LDA gives PbTaNb2O6 (Amm2, no. 38) (remark: doubtful) an electronic density of states near the Fermi level (within about 0.2 eV) of 0.329 states/eV per atom.

PBEsol predicts that LuYIn4Ga2 (Pmm2, no. 25) (+2% equibiaxial strain in (001)) has a cell volume per atom of 22 Å^3/atom.

r²SCAN predicts that La2WO6 (P2_12_12_1, no. 19) (+2% [010] uniaxial strain) has a cell parameter a of 5.441 Å, a unit-cell edge length b of 9.611 Å, a cell parameter along the c axis of 10.32 Å, a ρ of 6.864 g/cm3, a ⟨dNN⟩ of 2.033 Å and a min. La–1NN distance of 2.363 Å.

r²SCAN predicts that Cu2FeSe3 (P-6m2, no. 187) (remark: not the ground state; doubtful: it includes the strain energy of another functional's geometry) has a ΔEf of -0.1 eV/atom.

SevenNet-l3i5 (machine-learned potential) predicts that GaBiO4 (P3_121, no. 152) has a cell volume per atom of 17 Å^3/atom.

PBE0@PBE predicts that Si5Ge3 (P-43m, no. 215) (+2.4% equibiaxial strain in (111)) has a computed direct band gap of 1.508 eV.

In the lab, PtFe (P4/mmm) shows a formation enthalpy of -45.9 kJ/mol, or -0.238 eV per atom (give or take 0.02). r²SCAN predicts that PtFe (R-3m, no. 166) (remark: not the ground state; doubtful: it includes the strain energy of another functional's geometry) has a ΔEf of 0.0 eV/atom.

PBEsol predicts that BaHfSi3O9 (P-6c2, no. 188) (+0.8% equibiaxial strain in (0001)) has an orientationally averaged effective hole mass (harmonic average) of 2.834 mₑ, a ΔE vs. the undeformed cell of 0.784 meV atom⁻¹ and a mean in-plane stress σ∥ (positive = tensile) of 1.343 GPa.

LDA gives FeGeSi (Fmmm) (-1.5% biaxial strain in the (001) plane) an electronic density of states near the Fermi level (within about 0.4 eV) of 0.425 states/eV per atom and a largest atomic spin magnetic moment of 1.214 μ_B.

PBEsol predicts that Na4H3F (Pm-3m, no. 221) (-1% [110] uniaxial strain) has a ρ of 1.782 g/cm3, a ⟨dNN⟩ of 2.363 Å, a min. H–1NN distance of 2.363 Å, a maximum first-shell H–neighbour separation r_max of 2.378 Å and an average Poisson strain of 0.196 %.

PBEsol predicts that PbSi7C5Ge3 (Pm, no. 6) has a ρ of 4.915 g/cm3, a ⟨dNN⟩ of 2.040 Å, a cell parameter a of 5.823 Å, a unit-cell edge length b of 3.055 Å, a cell parameter along the c axis of 13.02 Å and a lattice parameter β (conventional cell) of 96.09 degrees.

Measurements on PtPb4 (P4/nbm) at ambient pressure find a volume of 26.55 Å³/atom (diffraction). PBEsol gives PtPb4 (P4/nbm, no. 125) (pressurized to 4.5 GPa) a cell volume per atom of 25 Å^3/atom.

optB88-vdW predicts that WSTe (R3m, no. 160) has a cell volume per atom of 22 Å^3/atom.

optB88-vdW predicts that La2CdSiO6 (P4/mmm, no. 123) (remark: doubtful) has an electronic density of states near the Fermi level (within about 0.2 eV) of 0.092 states/eV per atom.

PBE predicts that Al2ScTaO7 (Cmmm) has a ρ of 5.369 g/cm3, a ⟨dNN⟩ of 1.936 Å, a cell parameter a of 6.634 Å, a unit-cell edge length b of 9.898 Å, a cell parameter along the c axis of 3.692 Å and an average distance from the Al site to its 6 nearest neighbors of 2.076 Å.

r²SCAN predicts that Si2CGe (I-42d, no. 122) (+1% equibiaxial strain in (001)) has a strain perpendicular to the (001) plane of -0.758 %.